Computed values

compound & space group & method & remark & formation energy [eV per atom] & measured \\
\hline
Al$_2$Ni$_7$Si$_2$ & P$\bar{6}$m2 & GGA-PBEsol & doubtful: it includes the strain energy of another functional's geometry & -0.50 & - \\
Pt$_3$Co$_3$FeMn & P4mm & GGA-PBEsol & doubtful: it includes the strain energy of another functional's geometry & -0.09 & - \\
PdIrSi$_2$ & Pmm2 & GGA-PBE & - & -0.51 & - \\
GeSb$_2$S$_2$Te$_2$ & I$\bar{4}$m2 & GGA-PBE & doubtful: it includes the strain energy of another functional's geometry & 0.01 & - \\
L12 Ni$_3$Si & - & LAK & - & -0.32 & formation enthalpy = -148.5 kJ/mol, or -0.3848 eV/atom (L12) \\
Ti$_4$S$_2$Se$_3$Te$_3$ & P3m1 & PET-OMat-S (machine-learned potential) & doubtful: it includes the strain energy of another functional's geometry & -0.89 & - \\
Si7Ge3Sn4 & Imm2 & PET-OMat-S (machine-learned potential) & - & 0.12 & - \\
GaIn$_3$Te$_2$Se$_2$ & F222 & MACE-MPA-0 (machine-learned potential) & - & -0.34 & - \\
BiTe & P-3m1 & GGA-PBE & doubtful: it includes the strain energy of another functional's geometry & -0.19 & formation enthalpy = -34 kJ/mol (298 K, EMF of concentration cells) \\
ReW$_3$S$_4$Te$_4$ & Pm & LAK & doubtful: it includes the strain energy of another functional's geometry & -0.27 & - \\
TiHf$_3$Ge$_4$ & Cmmm & GGA-PBEsol & - & -0.61 & - \\
PtNi3 & Pmmm & LDA & - & -0.02 & - \\
HfGeO$_4$ & P$\bar{4}$m2 & r²SCAN & doubtful: it includes the strain energy of another functional's geometry & -2.50 & - \\
Sn$_4$RuCo & P4/mmm & MACE-MPA-0 (machine-learned potential) & - & -0.09 & - \\
Zn$_2$Mn$_6$BN & P4/mmm & GGA-PBE & - & -0.09 & - \\
Cd2HgS2Se & P3m1 & GGA-PBE & - & -0.45 & - \\